Calculated properties

We ran r²SCAN on monoclinic In2Al3As2Sb3 [Cm, no. 8] and found that its computed lowest direct band-gap energy E_dir is 1.008 eV. When monoclinic BaAs2F8 [C2/m, no. 12] is calculated with MN15, the computed lowest direct band-gap energy E_dir is 7.736 eV. When GeC [R3m] is calculated with HSE06, the computed lowest direct band-gap energy E_dir is 4.299 eV. When rhombohedral Tl2O6BrCl [R3m, no. 160] is calculated with BLYP, the computed lowest direct band-gap energy E_dir is 3.326 eV. When tetragonal Au2KP [I-42d, no. 122] (ε_biax = -0.75% in the (001) plane) is calculated with B3LYP, the computed lowest direct band-gap energy E_dir is 1.836 eV. When monoclinic CdClI [P21/m, no. 11] (+3.6% axial strain in the [001] direction) is calculated with LDA, the computed lowest direct band-gap energy E_dir is 2.009 eV. When monoclinic LuYCl2Br4 [C2, no. 5] is calculated with r²SCANh, the computed lowest direct band-gap energy E_dir is 5.369 eV. When orthorhombic SNF3 [Pnma, no. 62] (external pressure of 2 GPa) is calculated with DD-PBE0, the computed lowest direct band-gap energy E_dir is 9.261 eV. When Ga3Al5As8 [Cm] (+2.25% uniaxial strain along [001]) is calculated with HSE06@PBE, the computed lowest direct band-gap energy E_dir is 1.642 eV. When rhombohedral Li3SbS3 [R-3, no. 148] (ε_biax = +1% in the (0001) plane) is calculated with HSE06, the computed lowest direct band-gap energy E_dir is 3.027 eV. We ran LDA on monoclinic AlGaIn2O6 [Cm, no. 8] (ε_biax = +1% in the (010) plane) and found that its computed lowest direct band-gap energy E_dir is 1.820 eV. We ran HSE06 on monoclinic Ca6LiNa2N3Te3 [C2/m, no. 12] and found that its computed lowest direct band-gap energy E_dir is 1.170 eV. We ran r²SCAN+rVV10 on SiF4 [C2/c] and found that its computed lowest direct band-gap energy E_dir is 8.841 eV. We ran r²SCAN on orthorhombic CuScBaSe3 [Cmcm, no. 63] and found that its computed lowest direct band-gap energy E_dir is 1.108 eV. When rhombohedral LaAlO3 [R-3c] (+4.5% shear strain between [0001] and [11-20]) is calculated with HSE06, the computed lowest direct band-gap energy E_dir is 4.907 eV and the median photon energy of the optical transitions is 10.66 eV. When unstrained LaAlO3 (R-3c) is measured, the band gap is 5.6 eV (single crystal, optical measurement). When rhombohedral SnCdK2Cl6 [R3, no. 146] is calculated with HSE06, the computed lowest direct band-gap energy E_dir is 3.708 eV and the hole eff. mass (directional harmonic avg.) is 0.914 m_0. We ran M08-SO on monoclinic POF [P21, no. 4] and found that its computed lowest direct band-gap energy E_dir is 8.174 eV. We ran GW (G₀W₀@HSE06) on rhombohedral CB4Cl6O [R3m, no. 160] (external pressure of 1 GPa) and found that its computed lowest direct band-gap energy E_dir is 7.210 eV. When tetragonal TiCaO3 (-1.5% axial strain in the [110] direction) is calculated with SOGGA11, the computed lowest direct band-gap energy E_dir is 2.355 eV. In the lab, unstrained TiCaO3 (orthorhombic perovskite, Pnma) shows a smallest direct gap of 3.5 eV (Gamma-Gamma, approximate). We ran DD-r²SCANH on CaSrTi2O6 [I-42m] (at 4 GPa) and found that its computed lowest direct band-gap energy E_dir is 3.996 eV. When rhombohedral NbLi3S3Se [R3m, no. 160] is calculated with LDA, the computed lowest direct band-gap energy E_dir is 2.887 eV. We ran HSE06+D3(BJ) on trigonal PtSnZrSe6 [P3m1, no. 156] and found that its computed lowest direct band-gap energy E_dir is 1.461 eV. When trigonal NbBaSbO6 [P312, no. 149] is calculated with MS2, the computed lowest direct band-gap energy E_dir is 2.950 eV. We ran HSE06 on monoclinic NaHSe [P21/m, no. 11] (under +2.25% shear between [001] and [010]) and found that its computed lowest direct band-gap energy E_dir is 3.477 eV, its hole eff. mass (directional harmonic avg.) is 0.699 m_0, its strain energy is 0.182 meV/atom and its shear stress is 0.133 GPa.